First-principles data

crystal, symmetry, system, method, remark, result, observed
Pb₃Cd₅S₂Se₂Te₄, Fmmm, -, PBEsol, doubtful: the cell and its end members may not have kept one structure, "E_mix (ref. Pb₄SSeTe₂ and Cd₄SSeTe₂, both Pmmm) 37.19 meV/atom", -
Cu₂Sc₂Sr₃O₅Se₂, I4/mmm, "V_Sc (q = 0), simulation box of 28 atoms", r²SCAN, "doubtful: the moment doesn't fit the electron count, so bands are partly filled on this k-mesh", theoretical largest energy gap near the Fermi level 2.418 eV; theoretical energy separation between the highest filled and lowest empty states 0.000 eV, undoped Cu2Sc2Sr3O5Se2 (I4/mmm): band gap 2.9 eV
SbSe₂, C2/m, "sheet, layer count 4", PET-OMat-S+D3(BJ) (machine-learned potential), -, cleavage energy 0.53 J/m², -
B2 iron monoaluminide, -, "Ga_Fe, sublattice concentration 1/16", r²SCAN, "doubtful: the cells may be in different spin or electronic states, so their differences needn't come from the stated change", density of electronic states g(E) within roughly 0.4 eV on either side of the Fermi level 0.712 states/eV per atom; near-E_F spin polarization -61.63 %; total spin magnetic moment of the cell 18.63 μ_B; highest spin magnetic moment among all atomic sites 2.248 μ_B, -
Ge₄SSeTe₂, R3m, "Ge_Se (q = 0), 32-atom host supercell, chemical potentials taken from the elemental phases", HSE06, doubtful: it includes the strain energy of another functional's geometry, defect formation energy 1.62 eV, -
NdNaSe₂, R3̄m, "(112̄0) slab, 8.4 Å slab", PBEsol, -, highest spin magnetic moment among all atomic sites 3.117 μ_B, -
ZnAl2O4 spinel, Fd-3m, -, HSE06, -, theoretical largest energy gap near the Fermi level 5.977 eV; theoretical energy separation between the highest filled and lowest empty states 5.977 eV, -
Cu₆YGe₂, P4/mmm, "Ga_Ge, sublattice concentration 1/8", PBEsol, -, density of electronic states g(E) within roughly 0.4 eV on either side of the Fermi level 0.325 states/eV per atom, -